First-principles data

B1 MnO by revTPSS => spin magnetic moment of Mn 4.05 Bohr magnetons [experimental value: ordered moment 5 μB (for Mn, neutron diffraction)]
FeB-type MnB by MS2 => spin magnetic moment of Mn 1.89 Bohr magnetons
half-Heusler MnPtSn in #216 by vdW-DF-cx => spin magnetic moment of Mn 3.66 Bohr magnetons [experimental value: ordered moment 3.52 μB (cubic half-Heusler, for Mn, 2 K, powder neutron diffraction)]
MnSn2 in I4/mcm by r2SCAN+D4 => spin magnetic moment of Mn 3.52 Bohr magnetons [experimental value: ordered moment 2.33 μB (for Mn)]
spinel MnFe2O4 in Fd-3m by r2SCAN0 => spin magnetic moment of Mn 4.03 Bohr magnetons, spin magnetic moment of Fe 4.10 Bohr magnetons [experimental value: ordered moment 4.6 μB (spinel, powder, for Mn, 4.2 K, mean over tetrahedral A site, about 81% Mn, rest Fe, neutron diffraction), ordered moment 4.6 μB (spinel, for Fe, 4.2 K, octahedral B-site average, about 90% Fe, rest Mn, neutron diffraction)]
Mn1 Nb2 O6 in #60 by DFT-HSE06 => spin magnetic moment of Mn 4.24 Bohr magnetons
rutile MnF2 by vdW-DF2 => spin magnetic moment of Mn 4.18 Bohr magnetons [experimental value: ordered moment 5 μB (rutile, for Mn)]
Li1 Mn1 O4 P1 in #62 by BLYP => spin magnetic moment of Mn 4.15 Bohr magnetons [experimental value: ordered moment 4.29 μB (olivine, for Mn)]
Mn2SiO4 olivine by AM05 => spin magnetic moment of Mn 4.09 Bohr magnetons [experimental value: ordered moment 5 μB (orthorhombic, for Mn, 4.2 K)]
As2 Mn2 Sr1 in #164 by r2SCAN0 => spin magnetic moment of Mn 4.43 Bohr magnetons [experimental value: ordered moment 3.6 μB (trigonal CaAl2Si2-type, for Mn, neutron diffraction)]
Mn1 O3 Y1 in #185 by r2SCAN+D3 => spin magnetic moment of Mn 3.17 Bohr magnetons [experimental value: ordered moment 3.3 μB (for Mn, 10 K, neutron powder diffraction)]
Mn1 Pd1 in #221 by DFT-r2SCAN => spin magnetic moment of Mn 4.12 Bohr magnetons [experimental value: Mn1 Pd1 (CuAuI type, P4/mmm): ordered moment 4.4 μB (for Mn, 298 K, neutron diffraction)]
spinel MnCr2S4 in Fd-3m by vdW-DF-cx => spin magnetic moment of Mn 3.78 Bohr magnetons, spin magnetic moment of Cr 2.51 Bohr magnetons [experimental value: ordered moment 4.7 μB (for Mn, at 4.2 K, by neutron diffraction), ordered moment 3 μB (powder, for Cr, 4.2 K, neutron diffraction)]
o-TbMnO3 by LAK (remark: 4f moments left out) => spin magnetic moment of Mn 3.33 Bohr magnetons [experimental value: ordered moment 3.9 μB (single crystal, for Mn, 15 K, neutron diffraction)]
L21 Cu2MnAl by r2SCANh => spin magnetic moment of Mn 3.88 Bohr magnetons [experimental value: ordered moment 3.7 μB (for Mn, 77 K, neutron diffraction)]
Cu2 In1 Mn1 in #225 by DFT-PBE => spin magnetic moment of Mn 3.65 Bohr magnetons
C14 ScMn2 by HSE06+D3 => spin magnetic moment of Mn 4.06 Bohr magnetons
α-MnSO4 by r2SCAN+U => spin magnetic moment of Mn 4.25 Bohr magnetons [experimental value: ordered moment 4.8 μB (orthorhombic, for Mn, 4.2 K)]
pyrite-type MnSe2 in #205 by RPBE => spin magnetic moment of Mn 4.19 Bohr magnetons [experimental value: ordered moment 5 μB (pyrite, for Mn)]
Mn2 O3 in #61 by DFT-PBEsol => spin magnetic moment of Mn 3.20 Bohr magnetons [experimental value: ordered moment 3.1 μB (for Mn, 2 K, neutron powder diffraction)]
L21 Ru2MnGa by vdW-DF2 => spin magnetic moment of Mn 2.61 Bohr magnetons
L12-ordered Mn3Ir by PBE+D3 => spin magnetic moment of Mn 2.51 Bohr magnetons [experimental value: ordered moment 2.6 μB (L12 (AuCu3 type), for Mn)]
AlB2-type MnB2 by r2SCAN+rVV10 => spin magnetic moment of Mn 2.88 Bohr magnetons [experimental value: ordered moment 2.6 μB (for Mn, 77 K)]
MnGeAs2 in I-42d by revPBE+D3 => spin magnetic moment of Mn 3.61 Bohr magnetons